## MgSn2GeO4 [No. 8]
MS2 results
calculated minimum direct band gap: 1.145 eV

## Mg3P2 [P-3m1], +1% biaxial strain in the (0001) plane
r²SCAN results
calculated minimum direct band gap: 2.245 eV
observed: unstrained Mg3P2 (Ia-3): band gap = 1.6 eV (approximate value)

## rock-salt RbF
AM05 results
calculated minimum direct band gap: 5.642 eV
observed: band gap = 10.3 eV (NaCl structure)

## quartz (SiO2) [No. 152], under biaxial strain of -1.5% in the (0001) plane
HSE06 results
calculated minimum direct band gap: 7.785 eV
observed: unstrained SiO2 (P42/mnm): optical gap = 8.75 eV (single crystal, 290 K, optical absorption threshold)

## rock-salt CsF [Fm-3m], at 4 GPa
WC results
calculated minimum direct band gap: 5.526 eV

## tetragonal BaTiO3 [No. 99], [001] axis strained by +2.4%, remaining dimensions unchanged
r²SCAN results
calculated minimum direct band gap: 2.764 eV
observed: unstrained BaTiO3 (P4mm): smallest direct gap = 3.05 eV (298 K, optical absorption)

## ScGe2SbTe5 [No. 156], under biaxial strain of +1.5% in the (0001) plane
rev-vdW-DF2 results
calculated minimum direct band gap: 0.404 eV

## ScInSiGeO7 [No. 1], under biaxial strain of +2.4% in the (001) plane
r2SCANh results
calculated minimum direct band gap: 4.750 eV

## Sn2ZnO3 [No. 12], under biaxial strain of +3% in the (001) plane
PBEsol results
calculated minimum direct band gap: 1.716 eV

## CaPbSe2 [No. 123]
revPBE results
calculated minimum direct band gap: 0.861 eV

## C [No. 227]
HSE06 results
calculated minimum direct band gap: 7.024 eV
observed: smallest direct gap = 7.3 eV (diamond)

## ScIn3O6 [No. 146], -2% uniaxial deformation along [0001]
PBEsol results
calculated minimum direct band gap: 2.259 eV

## wurtzite ZnSe
LDA (VWN) results
calculated minimum direct band gap: 0.921 eV
observed: band gap = 2.8 eV (wurtzite)

## ScSbSeTe2, sheet, +2.4% biaxial strain in its plane
HSE06 results
calculated minimum direct band gap: 1.365 eV

## MoSeTe [No. 186]
HSE06@PBE results
calculated minimum direct band gap: 1.672 eV

## cubic NaTaO3 [Pm-3m]
LDA results
calculated minimum direct band gap: 3.003 eV
observed: NaTaO3 (perovskite, Pnma): band gap = 4.0 eV (powder, solid-state synthesis at 850 °C)

## Ge5Si3 [P3m1], at 0.5 GPa
PBE results
calculated minimum direct band gap: 0.375 eV

## Al2CS [P3m1], on the lattice of Ga2CS
PBE0 results
calculated minimum direct band gap: 3.846 eV

## TiSi3O8 [No. 12], at the lattice parameters of GeSi3O8
HSE06 results
calculated minimum direct band gap: 3.593 eV

## ordered HgI0.25Cl1.75 [No. 6]
HSE06@PBE results
calculated minimum direct band gap: 1.633 eV

## MgZn2Te3 [No. 25]
HSE06@PBE results
calculated minimum direct band gap: 2.153 eV

## rock-salt PbSe [Fm-3m]
HSEsol results
calculated minimum direct band gap: 0.613 eV
observed: smallest direct gap = 0.29 eV (rocksalt, 300 K)

## CsAgO [I4/mmm], -1% biaxial strain in the (001) plane
HSE06 results
calculated minimum direct band gap: 2.784 eV

## K4ScTaCl12 [R-3m]
HSE06 results
calculated minimum direct band gap: 2.775 eV